r2SCANh gives Sr7PtSn8O24 (space group P4mm) a theoretical band-gap energy of 2.36 eV. HSE06 hybrid DFT gives perovskite SmScO<sub>3</sub> (remark: 4f levels left out) a theoretical band-gap energy of 6.23 eV. When SmScO3 (Pnma) is measured, the band gap is 5.55 eV (film, ellipsometry). an optimally tuned hybrid with spin-orbit coupling gives Ac1 N3 W1 (space group P4<sub>1</sub>) a theoretical band-gap energy of 1.37 eV. r2SCAN meta-GGA predicts that Be2Al5Si2As9 (space group C2) has a theoretical band-gap energy of 0.79 eV. HSE06 hybrid DFT gives Bi2 O12 S3 (space group C2/c) a theoretical band-gap energy of 6.02 eV. r2SCAN+rVV10 predicts that NaHTeOF6 (space group P1) has a theoretical band-gap energy of 4.00 eV. HSE06 hybrid DFT predicts that I1 Rb1 (space group Cmcm) has a theoretical band-gap energy of 4.64 eV. When I1 Rb1 (rocksalt, Fm-3m) is measured, the band gap is 6.1 eV. r2SCAN meta-GGA predicts that Cs3 Ga3 S4 Te2 (space group C2/c) has a theoretical band-gap energy of 2.51 eV. HSE06 hybrid DFT predicts that F3 Ga1 Na2 O4 S1 (space group Pbcn) has a theoretical band-gap energy of 6.94 eV. r2SCAN meta-GGA predicts that O1 Zn1 (space group F-43m) has a theoretical band-gap energy of 1.12 eV. When O1 Zn1 (F-43m) is measured, the band gap is 3.27 eV (zinc blende). an optimally tuned hybrid with spin-orbit coupling gives As1 Cd2 Se2 Y1 (space group P-3m1) a theoretical band-gap energy of 0.56 eV. HSE06 hybrid DFT predicts that Ge7 O16 Zr1 (space group I-4) has a theoretical band-gap energy of 5.84 eV.